Calculated properties

With HSE06, we obtain for Y$_{6}$BiO$_{12}$ (#148) (-0.8% [0001] uniaxial strain) a volume per atom of 13.8 A^3/atom. With PBEsol, we obtain for YZr$_{3}$ (#25) a lowest ω$_{opt}$(Γ) (< 0 if imaginary) of 74.83 cm-1, an electron-phonon mass enhancement parameter λ of 0.413 and an electronic mean free path at room temperature of 4.628 nm. Calculations on monoclinic ZrO$_{2}$ (#14) with r²SCAN yield a lowest ω$_{opt}$(Γ) (< 0 if imaginary) of 103.0 cm-1, an average lattice thermal conductivity at room temperature of 10.61 W/mK and a κ$_{l}$,avg (300 K, no isotope scattering) of 10.72 W/mK. When it is measured, the thermal conductivity is 7.1 W/(m K) (monoclinic, ceramic, 298 K, undoped). Calculations on Si$_{3}$Ge$_{2}$Sn (#119) (-1.2% [001] uniaxial strain) with PBEsol (remark: without LO-TO splitting) yield a top zone-centre optical mode of 451 cm-1. With PBEsol, we obtain for ordered Ga$_{0.5}$Al$_{0.5}$P (#160) a m$_{e}$* of 0.25 m_0. Calculations on In$_{5}$SnSb$_{3}$Te (#1) (ε = -3.6% along [010], all other strain components zero) with PBEsol yield a lowest ω$_{opt}$(Γ) (< 0 if imaginary) of 41.13 cm-1. With GLLB-SC, we obtain for rutile SnO$_{2}$ a computed smallest direct gap of 3.097 eV. Measurements on it find a band gap of 3.6 eV (n-type). With AM05, we obtain for FeMo$_{2}$Mn (#216) a formation energy of 0.13 eV per atom. With LAK, we obtain for Ca$_{2}$AgIn (#123) a density of states within about 0.2 eV of the Fermi energy of 0.593 states/eV per atom. With HSE06, we obtain for CaYSi$_{2}$ (#38) a density of states within about 0.2 eV of the Fermi energy of 0.441 states/eV per atom and a Fermi velocity averaged over the Fermi surface of 4.239 10⁵ m/s. Calculations on Ti$_{2}$MoAlN$_{2}$ (#44) with HSE06 yield a lowest ω$_{opt}$(Γ) (< 0 if imaginary) of 147.4 cm-1. Calculations on ZnAl$_{6}$SiN$_{8}$ (#111) with PET-MAD-S 1.6 (machine-learned potential) yield a volume per atom of 10.4 A^3/atom. Calculations on CuAg (#187) with PBEsol yield a density of states within about 0.2 eV of the Fermi energy of 0.309 states/eV per atom, a Fermi velocity averaged over the Fermi surface of 11.01 10⁵ m/s, a G$_{H}$ of 42.16 GPa, an isotropic Young's modulus in the Voigt–Reuss–Hill (VRH) scheme of 114.6 GPa, a C$_{11}$ of 192.1 GPa and a C$_{12}$ of 119.6 GPa. With WC, we obtain for NbB$_{3}$ (#166) a volume per atom of 9.8 A^3/atom. Calculations on TaNbMo$_{2}$C$_{3}$ (#160) with r²SCAN yield a formation energy of -0.29 eV per atom. Calculations on BaSiN$_{2}$ (#122) (+1.6% equibiaxial strain in (110)) with PET-OMat-S (machine-learned potential) yield a volume per atom of 15.0 A^3/atom. Experimentally, unstrained BaSiN2 (Cmce) has a volume of 15.09 Å³/atom (150 K, diffraction). Calculations on RbAsTe$_{2}$ (#160) with TPSS yield a formation energy of -0.40 eV per atom. With MS0, we obtain for RbOsF$_{6}$ (#148) a formation energy of -2.07 eV per atom. Calculations on ordered W$_{0.5}$Mo$_{0.5}$Rh (#123) with PBEsol yield a volume per atom of 14.4 A^3/atom. Calculations on CuAuO2 (R-3m) with HSE06 (remark: without LO-TO splitting) yield a top zone-centre optical mode of 616 cm-1. With PET-OMat-S (machine-learned potential), we obtain for Zr$_{2}$WN$_{3}$ (#164) a bulk modulus B$_{0}$ of 274 GPa. With AM05, we obtain for rocksalt ZrN a volume per atom of 11.8 A^3/atom. In the lab, it shows a volume of 11.99 Å³/atom (diffraction). Calculations on BeOsSn (#107) with PBEsol yield a formation energy of 0.03 eV per atom. Calculations on InAl$_{2}$GaSb$_{4}$ (#82) with mBEEF yield a volume per atom of 30.6 A^3/atom. With r²SCAN, we obtain for InVO$_{4}$-V (-1.5% equibiaxial strain in (100)) a static dielectric constant ε$_{0}$ of 32.3. Calculations on Si5Ge3 (P1) with PBEsol yield a formation energy of 0.13 eV per atom. With HSE06, we obtain for PbSi$_{2}$CGe$_{2}$ (#156) a volume per atom of 20.3 A^3/atom. Calculations on BeZn$_{4}$SeTe$_{4}$ (#44) with MACE-MPA-0 (machine-learned potential) yield a G$_{H}$ of 22.58 GPa, an isotropic Young's modulus in the Voigt–Reuss–Hill (VRH) scheme of 58.69 GPa, a ν (Hill average) of 0.300, a longitudinal acoustic velocity (polycrystalline average) of 3.867 km s⁻¹, a transverse wave speed c$_{T}$ in a polycrystalline solid of 2.068 km s⁻¹ and a θ$_{D}$ from the mean sound velocity of 229.1 K. With PET-OMAD-S (machine-learned potential), we obtain for Na$_{2}$ZnHfSeS$_{3}$ (#8) (remark: without LO-TO splitting) a top zone-centre optical mode of 362 cm-1. Calculations on Sc$_{4}$InB$_{2}$S (#187) with PBEsol yield a bulk resistivity at room temperature of 64.6 μΩ-cm. Calculations on Rb$_{2}$LiRhBr$_{6}$ (#164) with PBEsol yield a lowest ω$_{opt}$(Γ) (< 0 if imaginary) of 25.39 cm-1, an average ε$_{∞}$ of 3.786 and a directionally averaged long-wavelength refractive index of 1.946. With r²SCAN, we obtain for Al$_{3}$GaAsSb$_{3}$ (#25) a formation energy of -0.31 eV per atom.